Calculated properties

compound  symmetry  system  method  remark  result  experiment
Zn$_2$Ga$_3$AlO$_8$  R$\bar{3}$m  -  MACE-MPA-0 (machine-learned potential)  -  lowest optical-branch frequency at the BZ center (negative for an imaginary mode) 119.7 cm^-1  -
LaBiAl2O6  P42/mcm  at 8 GPa  DFT-PBEsol  -  m$_e$* 0.45 m_e  -
Ga$_3$PAs$_2$  P3m1  ordered P3m1 structure with 17% unlike-atom pairs  RPBE  doubtful: it includes the strain energy of another functional's geometry  energy relative to the P63mc ordering -0.378 meV per atom  -
CrPd2NiB2  C222  -  DFT-PBE  -  V/N 12 A^3/atom  -
Co$_2$Ni$_2$PbGe  P3m1  pressure: 5 GPa  DFT-PBEsol  -  ΔV/V -3.133 %  -
TiAg  Pm$\bar{3}$m  -  DFT-PBEsol  -  heat of formation 0.1 eV per atom  TiAg (P4/nmm): formation enthalpy = -0.01658 eV/atom (powder, direct synthesis calorimetry)
Ta$_3$Ga$_2$  P4/mbm  under biaxial strain of +1% in the (110) plane  DFT-PBE  -  V/N 17 A^3/atom  -
Na$_3$LiNb$_4$O$_{12}$  C2  under biaxial strain of -0.75% in the (001) plane  DFT (r2SCAN)  -  theoretical minimum vertical band gap 4.369 eV  -
Rb2Mg8YLuSb8  C2/m  +2% biaxial strain in the (001) plane, other dimensions held  revPBE  -  hole effective mass m$_h$* harmonically averaged over directions 0.204 m_e  -
ZrWN  P4/nmm  -  PET-OMAD-S (machine-learned potential)  -  V/N 14 A^3/atom  -
NiTi$_2$  Fm$\bar{3}$m  -  SevenNet-l3i5 (machine-learned potential)  -  V/N 16 A^3/atom  NiTi2 (Fd-3m): volume = 14.94 Å³/atom (diffraction)
Al2SiO5  Pnnm  -2.25% biaxial strain in the (001) plane  HSE06@PBE  -  theoretical minimum vertical band gap 6.731 eV  unstrained Al2SiO5 (andalusite, Pnnm): band gap = 9.2 eV (300 K, normal-incidence specular reflectance)
ScAlP$_2$  P3m1  -  DFT-PBE  without LO-TO splitting  highest phonon wavenumber at q = 0 (without LO–TO splitting) 384 cm^-1  -
Zr$_4$AgCu  C2/m  uniaxially strained by +0.75% along [010]  DFT (r2SCAN)  -  a 11.90 angstrom; lattice parameter b 3.273 angstrom; lattice constant c 6.526 angstrom; crystallographic density D$_x$ 7.279 g cm⁻³; mean nearest-neighbour (NN) spacing 2.912 angstrom; smallest first-neighbour distance of zirconium 2.889 angstrom  -
HfSTe  -  ultrathin sheet  DFT-PBEsol  -  lowest optical-branch frequency at the BZ center (negative for an imaginary mode) 92.94 cm^-1  -
antiperovskite Na$_3$OCl  -  under biaxial strain of +1% in the (111) plane  HSE06@PBE  -  theoretical minimum vertical band gap 3.606 eV  -
B2 IrAl  -  pressure: 6 GPa  revTPSS  -  V/N 13 A^3/atom  -
ferric oxychloride (FeOCl)  P2/c  uniaxially strained by -1% along [100]  rev-vdW-DF2  -  magnetization M 0.0 μ_B/atom  -
CsBa2PBr2  P-6m2  -  DFT (LDA)  -  a 4.495 angstrom; lattice constant c 12.57 angstrom; crystallographic density D$_x$ 4.518 g cm⁻³; mean nearest-neighbour (NN) spacing 3.284 angstrom  -
orthorhombic barium plumbate  -  uniaxially strained by -1% along [100]  DFT-PBE  doubtful: the gap is so narrow that the bands may be inverted  hole effective mass m$_h$* harmonically averaged over directions 1.328 m_e  -
stannite-type CZTSe  -  pressure: 4 GPa  DFT (r2SCAN)  -  a 5.588 angstrom; lattice constant c 11.21 angstrom; crystallographic density D$_x$ 5.947 g cm⁻³; mean nearest-neighbour (NN) spacing 2.394 angstrom  Cu2ZnSnSe4 (stannite, I-42m) at ambient pressure: a = 5.684, c = 11.353 Å (XRD), density = 5.67 g/cm³ (298 K)
AuGaGeSe$_4$  I$\bar{4}$  +4.5% [001]/[100] shear strain  HSE06@PBE  -  theoretical minimum vertical band gap 1.188 eV  -
RuNiAl$_2$  P4/mmm  under biaxial strain of -1% in the (110) plane  LAK  -  N(E) within ~0.2 eV of E$_F$ 0.325 states/eV per atom; ⟨v$_F$⟩ 5.580 10⁵ m/s  -
Bi$_2$RuFeO$_6$  R3  -  LDA+U  -  N(E) within ~0.2 eV of E$_F$ 0.477 states/eV per atom; spin polarization ratio near the Fermi energy -67.76 %; maximum atom-resolved spin moment 4.018 μ_B  -